Calculated properties

Ca2ZrSnO6 in P4/mmm, at 10 GPa by DFT-PBEsol → calculated band gap 3.18 eV
Zn₂STe in P3m1, no. 156 by DFT (LDA) → calculated band gap 0.17 eV [experiment: ZnS0.5Te0.5 (alloy): band gap 2.36 eV]
Sb₄S₃SeTe₂, nanosheet, +4% uniaxial strain along a shortest lattice vector, other dimensions held by DFT-PBEsol → calculated band gap 0.46 eV
InGaPAs in R3m, no. 160, -0.75% uniaxial strain along [11-20] by HSE06@PBE → calculated band gap 0.76 eV
FeMn₃Zn₄ in P4/mmm, no. 123, +3% biaxial strain in the (001) plane, other dimensions held by DFT-PBE → calculated band gap 0.00 eV
TaNbO₄ in Cmmm, no. 65, at 3 GPa by DFT-PBEsol → calculated band gap 0.00 eV
Cd₄HgSe₅ in P6₃mc, no. 186 by PBE0@PBE → calculated band gap 1.58 eV
cubic aluminum antimonide by HSE06@PBE → calculated band gap 1.79 eV [experiment: band gap 1.6 eV (300 K)]
VIrSi in F-43m, no. 216 by GW (G0W0@PBE) → calculated band gap 0.67 eV
HfSSe in P3m1, no. 156 by B3PW91 → calculated band gap 1.79 eV
AlCl3 in C2/m, +0.75% biaxial strain in the (001) plane by PBE+D3 → calculated band gap 4.98 eV
aluminum tantalate in Cmc2₁, no. 36 by PBE0@PBE → calculated band gap 5.81 eV
KLiH2S2 in P-4m2, at 12 GPa by PBE0 → calculated band gap 3.69 eV
Pb₂ZrHfO₆ in Cm, no. 8, on the lattice of Pb2ZrTiO6 by DFT-PBE → calculated band gap 2.71 eV
MgAl₂SnO₆ in R32, no. 155, at 4 GPa by HSE06@PBE → calculated band gap 3.36 eV
SrS2 in I4/mmm by PBEsol+D3(BJ) → calculated band gap 1.50 eV [experiment: SrS2 (C2/c): band gap 2.47 eV (nanostructure, diffuse reflectance)]
Tl₃Br₂I in P-6m2, no. 187, -0.5% uniaxial strain along [0001] by HSE06@PBE → calculated band gap 2.15 eV
K2TaNbO6 in R3m by DFT-r2SCAN → calculated band gap 2.66 eV [experiment: KTa0.5Nb0.5O3 (alloy): band gap 3.6 eV]
NaICl₂ in R-3m, no. 166 by HSE06@PBE → calculated band gap 3.09 eV
GaAl₂N₃ in P3m1, no. 156, -1% biaxial strain in the (11-20) plane by HSE06@PBE → calculated band gap 4.30 eV [experiment: GaAl2N3 (alloy, P63mc): band gap 4.87 eV (film, optical transmittance and reflectance)]
GeSiO₄ in Ima2, no. 46, at 3 GPa by HSE06@PBE → calculated band gap 5.94 eV
Al2AsSbO8 in P222 by HSE06@PBE → calculated band gap 4.24 eV
Al₆Ga₂P₇N in Cm, no. 8, +4.5% shear strain between [001] and [010] by HSE06@PBE → calculated band gap 1.31 eV
HfZr2TiO8 in I-42m, +1.5% uniaxial strain along [110] by DFT-PBEsol → calculated band gap 3.36 eV